| Formula | Symmetry | Case | Theory | Remark | Calculated band-gap energy [eV] | experiment |
|---|---|---|---|---|---|---|
| NiGa | Cmcm, orthorhombic | - | HISS | - | 0.00 | - |
| Mo$_{4}$Ir$_{3}$Rh | I4/mmm, tetragonal | - | HSE06 | - | 0.00 | - |
| 211 MAX phase vanadium aluminum carbide | - | uniaxial [1$\bar{1}$00] strain of +4.5% | HSE06 | - | 0.00 | unstrained V2AlC (MAX phase, P63/mmc): band gap = 0 eV (a metal, no gap) |
| ScNaSSe | R3m, rhombohedral | - | r²SCAN-L | - | 1.80 | - |
| In2Al3As4Sb | Cm | - | evGW0@r²SCAN | - | 1.69 | - |
| scandium antimonide | P6$_{3}$/mmc, hexagonal | under 0.5 GPa | HSEsol | - | 0.00 | - |
| lead metastannate | R$\bar{3}$, rhombohedral | - | HSE06 | doubtful: it relaxed to a cell whose proportions differ from the given one's by over 8% | 4.49 | PbSnO3 (Fd-3m): band gap = 2.8 eV (powder, UV-vis diffuse reflectance) |
| Lu$_{2}$CS | P6$_{3}$/mmc, hexagonal | - | HSE06 | doubtful | 0.60 | - |
| hexagonal boron nitride | - | biaxial ε$_{∥}$ = -1.2%, (0001) plane | r²SCAN+rVV10 | - | 4.81 | unstrained BN (hexagonal, P63/mmc): band gap = 5.97 eV (bulk) |
| cadmium oxide | P3m1, trigonal | - | HSE06 | - | 0.83 | CdO (Fm-3m): optical gap = 2.5 eV (direct) |
| ordered In$_{0.5}$Al$_{0.5}$Sb | P$\bar{4}$m2, tetragonal | - | PBEsol+SOC | - | 0.26 | - |
| hafnium disulfide | Pbcn, orthorhombic | - | WC | - | 0.77 | HfS2 (1T, CdI2-type, P-3m1): band gap = 1.99 eV (300 K, optical absorption) |
| ordered In$_{0.25}$Al$_{0.75}$Sb | P3m1, trigonal | - | HSE06 | - | 1.21 | - |
| Nb$_{3}$Pt$_{2}$ | I4/mmm, tetragonal | - | r²SCAN | - | 0.00 | - |
| Cs$_{2}$AuAs | Cmcm, orthorhombic | biaxial ε$_{∥}$ = -0.75%, (001) plane | PBEsol | - | 0.72 | - |
| β-HgS | F-43m | -1% uniaxial strain along [001] | SCAN | - | 0.00 | HgS (F-43m): optical gap = 0.54 eV (film, absorption edge from transmission and reflection) |
| AgPd$_{5}$Al$_{4}$ | P4/mmm, tetragonal | - | LDA | - | 0.00 | - |
| InAlBSb3 | Cm | - | r²SCAN+D3(BJ)-ATM | doubtful: the gap is so narrow that the bands may be crossed or inverted | 0.05 | - |
| Al$_{6}$PAs$_{3}$Sb$_{2}$ | P3m1, trigonal | fixed Ga$_{6}$PAs$_{3}$Sb$_{2}$ cell | HISS | - | 1.52 | - |
| SrTlClBr$_{2}$ | P2$_{1}$/m, monoclinic | - | GW (G0W0 from r²SCAN) | - | 5.36 | - |
| SrHe2TiF6 | Fm-3m | - | LDA | - | 5.08 | - |
| CrMo$_{2}$Co$_{6}$Zn$_{3}$ | Cmmm, orthorhombic | - | PBEsol | - | 0.00 | - |
| B$_{2}$NP | P3m1, trigonal | under 4 GPa | HSE06 | - | 0.94 | - |
| K$_{4}$CuP$_{2}$S$_{8}$ | P$\bar{1}$, triclinic | - | HSE06 | - | 1.79 | - |